Within G0W0 from r2SCAN, CsMgP [P4/nmm, no. 129] (start: r²SCAN) is found to have a G0W0-corrected r2SCAN minimum direct band gap of 2.55 eV and a r2SCAN-based G0W0 direct–fundamental gap difference of 0.03 eV. Within G0W0 from r2SCAN, ZnInGaP<sub>4</sub>H<sub>4</sub> [I-4, no. 82] (start: r²SCAN) is found to have a G0W0-corrected r2SCAN minimum direct band gap of 3.14 eV and a r2SCAN-based G0W0 direct–fundamental gap difference of 0.00 eV. Within G0W0 from r2SCAN, c-boron arsenide (start: r²SCAN) is found to have a G0W0-corrected r2SCAN minimum direct band gap of 4.30 eV and a r2SCAN-based G0W0 direct–fundamental gap difference of 2.24 eV. Experimentally, BAs (F-43m) has a smallest direct gap of 4.12 eV (zinc blende, 300 K, spectroscopic ellipsometry). Within G0W0 from r2SCAN, CsAs<sub>2</sub>S<sub>3</sub> [Imm2, no. 44] (start: r²SCAN) is found to have a G0W0-corrected r2SCAN minimum direct band gap of 3.46 eV and a r2SCAN-based G0W0 direct–fundamental gap difference of 0.17 eV. Within G0W0 from r2SCAN, PmCd<sub>2</sub>F<sub>7</sub> [P-1, no. 2] (start: r²SCAN) (remark: 4f levels left out) is found to have a G0W0-corrected r2SCAN minimum direct band gap of 6.96 eV and a r2SCAN-based G0W0 direct–fundamental gap difference of 0.11 eV. Within G0W0 from r2SCAN, Sc2Ti5O13 [Cmcm] (start: r²SCAN) is found to have a G0W0-corrected r2SCAN minimum direct band gap of 4.56 eV and a r2SCAN-based G0W0 direct–fundamental gap difference of 0.22 eV. MgInGaF<sub>6</sub> [Pnma, no. 62] (start: r²SCAN) was studied in G0W0 from r2SCAN, where its G0W0-corrected r2SCAN minimum direct band gap equals 7.46 eV and its r2SCAN-based G0W0 direct–fundamental gap difference equals 0.07 eV. K<sub>2</sub>Zn<sub>2</sub>ZrS<sub>5</sub> [C2/m, no. 12] (start: r²SCAN) was studied in G0W0 from r2SCAN, where its G0W0-corrected r2SCAN minimum direct band gap equals 2.14 eV and its r2SCAN-based G0W0 direct–fundamental gap difference equals 0.02 eV. behierite (tantalum borate) (start: r²SCAN) was studied in G0W0 from r2SCAN, where its G0W0-corrected r2SCAN minimum direct band gap equals 5.66 eV and its r2SCAN-based G0W0 direct–fundamental gap difference equals 0.04 eV. Sr<sub>3</sub>Ge<sub>2</sub>Sb<sub>4</sub> [P2<sub>1</sub>/c, no. 14] (start: r²SCAN) was studied in G0W0 from r2SCAN, where its G0W0-corrected r2SCAN minimum direct band gap equals 1.10 eV and its r2SCAN-based G0W0 direct–fundamental gap difference equals 0.04 eV. La<sub>2</sub>Ga<sub>4</sub>O<sub>9</sub> [Pbam, no. 55] (start: r²SCAN) was studied in G0W0 from r2SCAN, where its G0W0-corrected r2SCAN minimum direct band gap equals 5.21 eV and its r2SCAN-based G0W0 direct–fundamental gap difference equals 0.03 eV. Within G0W0 from r2SCAN, Hf2N2Po [C2/c] (start: r²SCAN) is found to have a G0W0-corrected r2SCAN minimum direct band gap of 1.87 eV and a r2SCAN-based G0W0 direct–fundamental gap difference of 0.09 eV. Li<sub>2</sub>Mg<sub>2</sub>Hf<sub>3</sub>N<sub>6</sub> [R-3m, no. 166] (start: r²SCAN) was studied in G0W0 from r2SCAN, where its G0W0-corrected r2SCAN minimum direct band gap equals 3.52 eV and its r2SCAN-based G0W0 direct–fundamental gap difference equals 0.87 eV. Al<sub>2</sub>Te<sub>2</sub>Se [Cmc2<sub>1</sub>, no. 36] (start: r²SCAN) was studied in G0W0 from r2SCAN, where its G0W0-corrected r2SCAN minimum direct band gap equals 3.00 eV and its r2SCAN-based G0W0 direct–fundamental gap difference equals 0.00 eV. NaLiSc2Te4 [P-3m1] (start: r²SCAN) was studied in G0W0 from r2SCAN, where its G0W0-corrected r2SCAN minimum direct band gap equals 2.48 eV and its r2SCAN-based G0W0 direct–fundamental gap difference equals 0.68 eV. Within G0W0 from r2SCAN, TlDy15O23(O2) [P1] (start: r²SCAN) (remark: 4f levels left out) is found to have a G0W0-corrected r2SCAN minimum direct band gap of 4.78 eV and a r2SCAN-based G0W0 direct–fundamental gap difference of 0.08 eV. Within G0W0 from r2SCAN, P4O6 [Cmcm] is found to have a G0W0-corrected r2SCAN minimum direct band gap of 7.37 eV and a r2SCAN-based G0W0 direct–fundamental gap difference of 0.00 eV. BaEr<sub>2</sub>Se<sub>4</sub> [Pnma, no. 62] (start: r²SCAN) was studied in G0W0 from r2SCAN (remark: 4f levels left out), where its G0W0-corrected r2SCAN minimum direct band gap equals 2.75 eV and its r2SCAN-based G0W0 direct–fundamental gap difference equals 0.00 eV. Within G0W0 from r2SCAN, potassium dihydrogen vanadate [P2<sub>1</sub>2<sub>1</sub>2<sub>1</sub>, no. 19] (start: r²SCAN) is found to have a G0W0-corrected r2SCAN minimum direct band gap of 6.78 eV and a r2SCAN-based G0W0 direct–fundamental gap difference of 0.03 eV. Be2Ga5P5Se2 [Imm2] (start: r²SCAN) was studied in G0W0 from r2SCAN, where its G0W0-corrected r2SCAN minimum direct band gap equals 2.55 eV and its r2SCAN-based G0W0 direct–fundamental gap difference equals 0.05 eV. Within G0W0 from r2SCAN, defect chalcopyrite zinc gallium selenide (start: r²SCAN) is found to have a G0W0-corrected r2SCAN minimum direct band gap of 2.95 eV and a r2SCAN-based G0W0 direct–fundamental gap difference of 0.00 eV. In experiments on ZnGa2Se4 (I-4), the band gap is 2.2 eV (defect chalcopyrite, 298 K, approximate). Rb2Cr2O7 [C2/c] (start: r²SCAN) was studied in G0W0 from r2SCAN, where its G0W0-corrected r2SCAN minimum direct band gap equals 5.69 eV and its r2SCAN-based G0W0 direct–fundamental gap difference equals 0.00 eV. Ca<sub>8</sub>Ga<sub>12</sub>O<sub>25</sub>(O<sub>2</sub>) [R3m, no. 160] (start: r²SCAN) was studied in G0W0 from r2SCAN, where its G0W0-corrected r2SCAN minimum direct band gap equals 5.69 eV and its r2SCAN-based G0W0 direct–fundamental gap difference equals 0.08 eV. Within G0W0 from r2SCAN, SnO(SO<sub>4</sub>) [Pnma, no. 62] (start: r²SCAN) is found to have a G0W0-corrected r2SCAN minimum direct band gap of 5.64 eV and a r2SCAN-based G0W0 direct–fundamental gap difference of 0.01 eV.